Simulation summary

ScAl₃O₆ (scandium aluminum oxide) [P3̄m1] (pressurized to 4 GPa) was studied in DFT (PBE), where its change in volume equals -1.891 %.
ordered Sc₀.₅In₀.₅N [R3̄m] was studied in DFT (PBEsol), where its theoretical smallest direct gap equals 2.271 eV.
lithium aluminum selenide [R3̄m] was studied in DFT-LDA, where its density equals 4.455 g/cm³, its mean distance to the nearest neighbour equals 2.579 Å, its lattice constant a equals 3.637 Å, its lattice constant c equals 18.73 Å and its mean distance from the Se site to its 6 nearest neighbours equals 2.618 Å.
Within DFT (PBEsol), InAl₂As₃ (indium aluminum arsenide) [P3m1] (uniaxial [0001] strain of +2.4%) is found to have an energy relative to the unstrained cell of 4.866 meV/atom and a uniaxial stress, positive in tension of 2.661 GPa.
Within PET-OMat-S (machine-learned potential), quaternary Heusler CrFeCoGa [F4̄3m] is found to have an energy of formation of 0.07 eV/atom.
Within DFT (PBEsol), Ge1 Hf1 O8 Si2 [I4̄m2] (+2% equibiaxial strain in (110), other strain components zero) is found to have a mean electron mass of 0.34 m_e.
CdSn₂O₃ (cadmium tin oxide) [C2/m] (uniaxial strain ∥ [010]: +2.4%, transverse dimensions constant) was studied in DFT-LDA, where its theoretical smallest direct gap equals 1.575 eV.
Within r2SCAN meta-GGA, As1 B3 P2 [I4̄m2] (uniaxial [100] strain of -0.5%) is found to have a volume of 12.3 Å³/atom.
Within PBE+D3(BJ), a free-standing 2D crystal of I2 S1 Sb2 Se1 (+1.5% in-plane biaxial strain) is found to have an electron affinity of 4.39 eV.
Within DFT (PBE), orthorhombic nickel monosilicide [Pnma] is found to have a lattice constant a of 5.143 Å, a lattice constant b of 3.392 Å, a lattice constant c of 5.601 Å, a density of 5.899 g/cm³, a mean distance to the nearest neighbour of 2.287 Å and a shortest distance from Ni to its first shell of neighbours of 2.287 Å. When NiSi (Pnma) is measured, a = 5.175, b = 3.332, c = 5.609 Å (diffraction, on the paper's own axes) and the density is 5.97 g/cm³ (orthorhombic, calculated from X-ray lattice constants).
Within DFT-LDA, Al₆Te₇ (aluminum telluride) [P2₁/m] is found to have a density of states within about 0.4 eV of the Fermi level of 0.182 states/eV per atom.
Within GLLB-SC, ordered Si₀.₂₅Ge₀.₇₅O₂ [Immm] (-3% equibiaxial strain in (001), other strain components zero) is found to have a mean electron mass of 0.35 m_e.
Within DFT (PBE), MnCoAl₂ intermetallic [P4/mmm] is found to have a density of 5.639 g/cm³, a mean distance to the nearest neighbour of 2.496 Å, a lattice constant a of 2.812 Å, a lattice constant c of 6.250 Å and a mean distance from the Co site to its 12 nearest neighbours of 2.579 Å.
Within rVV10, chromium dibromide [C2/m] (pressurized to 3 GPa) (remark: not the ground state) is found to have a volume of 24.4 Å³/atom.
Within DFT-LDA, CuAu-I Ga₀.₅Al₀.₅As is found to have a theoretical smallest direct gap of 0.869 eV.
NbWGeSi3 [Amm2] (+3.6% biaxial strain in the (100) plane) was studied in DFT (PBE), where its volume equals 15.6 Å³/atom.
Within SevenNet-l3i5 (machine-learned potential), NaSbO2 [R-3m] is found to have a shear modulus (Hill average) of 34.69 GPa, a Young's modulus (Hill average) of 89.42 GPa, a highest zone-centre vibration of the computed cell of 406.3 cm⁻¹, a Poisson's ratio (Hill average) of 0.289, a longitudinal speed of sound in a polycrystal of 4.798 km/s and a transverse speed of sound in a polycrystal of 2.615 km/s.
bismuth antimonide [P2₁/m] (uniaxial strain ∥ [001]: -3%, transverse dimensions constant) was studied in DFT (PBE), where its uniaxial stress, positive in tension equals -3.204 GPa.
Within DFT (PBEsol), C1 N1 Nb2 [R3̄m] (+2% equibiaxial strain in (101̄0), other strain components zero) is found to have a density of states within about 0.2 eV of the Fermi level of 0.316 states/eV per atom, a mean Fermi velocity of 7.052 10⁵ m/s, an energy relative to the unstrained cell of 18.46 meV/atom and a mean in-plane stress, positive in tension of 13.37 GPa.
As1 Ca1 Mn2 P1 [P3m1] (pressurized to 4 GPa) was studied in r2SCAN+rVV10, where its net moment equals 0.00 μB/atom.
tungsten mononitride [P6₃/mmc] was studied in r2SCAN meta-GGA, where its density of states within about 0.2 eV of the Fermi level equals 0.285 states/eV per atom.
WMoS2Se2 [P-6m2] (+1% uniaxial strain along [1-100], other dimensions held) was studied in PBE+D3(BJ), where its theoretical band gap equals 0.48 eV. When WMoS2Se2 (alloy, P63/mmc) is measured, the optical gap is 1.74 eV (nanostructure, UV-Vis absorbance).
GaAl₂Sb₃ (gallium aluminum antimonide) [Imm2] was studied in HSE06@PBE, where its theoretical smallest direct gap equals 1.323 eV.
NaAgO (sodium silver oxide) [F4̄3m] (+1% (001) biaxial strain) was studied in DFT (PBEsol), where its density equals 5.518 g/cm³, its mean distance to the nearest neighbour equals 2.430 Å, its shortest distance from Na to its first shell of neighbours equals 2.430 Å, its longest distance from Na to its first shell of neighbours equals 2.430 Å and its strain normal to the (001) plane equals -0.532 %.
Within DFT (PBE), Ge1 O6 Si2 [C222] (+0.8% (001) biaxial strain) is found to have a theoretical smallest direct gap of 4.772 eV.
Within DFT (PBEsol), ordered Hf₀.₅Zr₀.₅O₂ [P2₁/m] (uniaxial [100] strain of -0.5%) (remark: doubtful) is found to have a hole mass (harmonic mean over directions) of 1.814 m_e.
Tl₂PdCl₄ (thallium palladium chloride) [P4/mmm] was studied in r2SCAN meta-GGA (remark: without LO-TO splitting), where its top optical phonon equals 314 cm-1. Experimentally, it has a highest zone-centre phonon of 325.5 cm⁻¹ (powder, far-infrared absorption).
Ge1 Hf2 O8 Sn1 [Cmm2] (pressurized to 8 GPa) was studied in r2SCAN meta-GGA, where its hole mass (harmonic mean over directions) equals 1.786 m_e.
Within PET-OMAD-S (machine-learned potential), NbMoN2 [P-3m1] is found to have an elastic constant C44 of 254.6 GPa.
ordered OsGe₀.₂₅Si₀.₇₅ [R3] (+1.5% (112̄0) biaxial strain) was studied in DFT (PBE) (remark: doubtful), where its mean electron mass equals 1.73 m_e.
Within DFT (PBEsol), Sr₂ZrHfO₆ (strontium zirconium hafnium oxide) [I4/m] is found to have a lowest optical phonon at the zone centre (negative if imaginary) of -73.96 cm⁻¹.
TiTa3O8 [P2/m] was studied in DFT (PBEsol), where its density of states within about 0.4 eV of the Fermi level equals 0.448 states/eV per atom, its spin polarisation near the Fermi level equals 14.51 % and its largest spin moment on one atom equals 0.310 μB.